First-principles data

* LaAlNb₂O₈ in C2: MACE-MPA-0+D3(BJ) (machine-learned potential) E_f -2.97 eV per atom
* TaVN2 in P-6, at 1.5 GPa: PET-OMAD-S (machine-learned potential) cell volume per atom 10.2 Å³ per atom
* Na₂YBiSb in P4/nmm: DFT (PBEsol) mass per unit volume 5.408 g/cm3, mean NN distance 2.957 Å, lattice constant a 4.776 Å, unit cell dimension c 12.54 Å, mean Y-site bond distance (CN = 12) 3.576 Å
* CaTiNP in R3m: PET-OMAD-S (machine-learned potential) (remark: without LO-TO splitting) ω_max(Γ) 484 cm-1
* Zr₂Ti₄NbN₇ in R-3m, at 12 GPa: rSCAN DOS within ~0.4 eV of E_F 0.374 states/eV per atom
* cubic SrTiO₃, +2.4% uniaxial strain along [111]: DFT (PBEsol) cell volume per atom 11.9 Å³ per atom; vs measured: unstrained SrTiO3 (Pm-3m): volume = 11.85 Å³/atom (diffraction)
* PtSeTe in P3m1, +2% uniaxial strain along [1-100]: DFT (PBEsol) computed bandgap energy 0.00 eV
* Ni₄MgGe in P-6m2, at 5 GPa: DFT (PBEsol) DOS within ~0.2 eV of E_F 0.607 states/eV per atom
* Zr₃TiO₈ in Amm2: HSEsol computed bandgap energy 4.23 eV
* HfGeO₄ in R-3m: SCAN electron effective mass 0.68 m0
* W₃MoS₇Te, two-dimensional crystal, -1.2% biaxial strain in its plane: r2SCAN meta-GGA harmonic average of the effective mass of holes over crystal directions 0.490 m0, E(ε) − E(0) 4.997 meV/atom, average in-plane stress (tensile positive) -2.179 N/m
* Ga4P2AsSb in P1, on the lattice of In4P2AsSb: DFT (PBEsol) mean NN distance 2.575 Å, mean Ga-site bond distance (CN = 4) 2.639 Å
* HfZr₂NbN₄ in R3m, +1.5% uniaxial strain along [0001], other dimensions held: DFT (PBEsol) mean NN distance 2.244 Å, minimum first-shell distance around Nb 2.225 Å, maximum first-shell Nb–neighbour separation r_max 2.255 Å
* wurtzite CdTe in P6₃mc: DFT-LDA cell volume per atom 33.6 Å³ per atom; vs measured: CdTe (F-43m): volume = 34.01 Å³/atom (diffraction)
* BaSnTi₂O₆ in Amm2: DFT (PBE) cell volume per atom 13.4 Å³ per atom
* Cs6S2ICl in P-6m2: SevenNet-l3i5 (machine-learned potential) frequency of the lowest Γ-point optical mode (negative values denote imaginary frequencies) -32.91 cm-1